DFT results

| Formula | Space group | Case | Functional | Remark | Result | experiment |
|---|---|---|---|---|---|---|
| ordered MgSe0.5Te0.5 | R3m, rhombohedral | - | LAK | - | cell volume per atom 30.4 Å³ per atom | - |
| Ag3 Pt1 | P4/mmm, tetragonal | - | DFT (PBEsol) | - | cell volume per atom 16.1 Å³ per atom | - |
| MgCu3B | P63/mmc | - | PET-OMAD-S (machine-learned potential) | - | incompressibility 126 GPa | - |
| Al3 Pd1 Zr2 | R-3m, rhombohedral | +1.5% uniaxial strain along [1-100] | PET-OMat-S (machine-learned potential) | - | strain energy 2.104 meV atom⁻¹; uniaxial tensile stress (negative in compression) 2.570 GPa | - |
| famatinite In0.25Ga0.75As | - | at 3 GPa | DFT (PBEsol) | - | softest optical mode frequency at q = 0 (negative if unstable) 58.42 1/cm | - |
| Ir2 Mg1 Ti1 | Fm-3m, cubic | - | DFT (PBEsol) | without LO-TO splitting | highest-frequency Γ mode without LO–TO splitting 355 1/cm | - |
| Cd3Mg5S6Se2 | P3m1 | - | MACE-MPA-0 (machine-learned potential) | - | shear modulus (VRH average) 15.75 GPa; polycrystalline Young's modulus (Hill) 42.81 GPa; C11 73.72 GPa; C12 44.32 GPa; C13 34.53 GPa; C33 80.47 GPa | - |
| Nb2 O6 Ta1 W1 | R3, rhombohedral | - | HSE12 | - | cell volume per atom 11.1 Å³ per atom | - |
| Ruddlesden-Popper Ba2SnO4 | - | +1.5% shear strain between [001] and [100] | DFT (PBEsol) | - | strain energy 0.487 meV atom⁻¹; shearing stress 0.642 GPa | - |
| SrCaGe2Se4 | P2/m | +1.2% biaxial strain in the (001) plane | DFT (PBEsol) | - | theoretical band-gap energy 1.23 eV | - |
| Al2 In1 N1 Sb2 | Cm, monoclinic | - | PET-OMat-S (machine-learned potential) | - | softest optical mode frequency at q = 0 (negative if unstable) 26.81 1/cm | - |
| Cu2 Fe1 S4 Si1 | I-42m, tetragonal | - | HSE06 hybrid DFT | not the ground state | magnetization M 0.50 μB per atom | - |
| Rb2HgSnTe4 | I-42m | - | PET-OMAD-S (machine-learned potential) | - | cell volume per atom 35.0 Å³ per atom | volume 35.31 Å³/atom (100 K, diffraction) |
| Au1 Pd2 Sc3 | P4/mmm, tetragonal | - | r2SCAN meta-GGA | doubtful | electron-phonon resistivity at 300 K 19.7 uOhm cm | - |
| CdHgZn2Se4 | P3m1 | at 6 GPa | r2SCAN meta-GGA | without LO-TO splitting | highest-frequency Γ mode without LO–TO splitting 255 1/cm | - |
| C2 F4 | P2_1/c, monoclinic | - | r²SCAN+D3(BJ) | doubtful: two programs disagree under rVV10 | cell volume per atom 12.2 Å³ per atom | - |
| InAl2P3 | P3m1 | at 3 GPa | r2SCAN meta-GGA | - | softest optical mode frequency at q = 0 (negative if unstable) 65.95 1/cm; average κ_L at room temperature 37.53 W m-1 K-1; κ_lat ⊥ c at room temperature 45.34 W m-1 K-1; lattice thermal conductivity κ_L along c at room temperature 21.90 W m-1 K-1; κ_l,avg (300 K, no isotope scattering) 37.62 W m-1 K-1 | - |
| Ag1 Al1 Te2 | I-42d, tetragonal | -0.8% biaxial strain in the (110) plane | r²SCAN+D3(BJ) | - | cell volume per atom 29.9 Å³ per atom | unstrained Ag1 Al1 Te2 (I-42d): volume 29.31 Å³/atom (diffraction) |
| SrMg2Sn2 | I4/mmm | -1.2% uniaxial strain along [110] | MACE-MPA-0 (machine-learned potential) | - | strain energy 0.657 meV atom⁻¹; uniaxial tensile stress (negative in compression) -0.636 GPa | - |
| Mg5 O6 Zn1 | R32, rhombohedral | +1% biaxial strain in the (0001) plane, other dimensions held | M06-SX | - | theoretical smallest direct gap 4.701 eV | - |
| Si2Te | Cmcm | at 8 GPa | r²SCAN+rVV10 | - | cell volume per atom 22.5 Å³ per atom | - |
| TaPt | Pmma | +2% uniaxial strain along [001], other dimensions held | EAM (force field) | doubtful: it relaxed to a cell whose proportions differ from the given one's by over 8%; without LO-TO splitting | highest-frequency Γ mode without LO–TO splitting 154 1/cm | - |
| BaHfP2 | R-3m | - | HSE06 hybrid DFT | - | cell volume per atom 24.5 Å³ per atom | - |
| Al1 B2 Ga1 N4 | R3m, rhombohedral | - | DFT (PBEsol) | - | conduction-band effective mass 0.41 mₑ | - |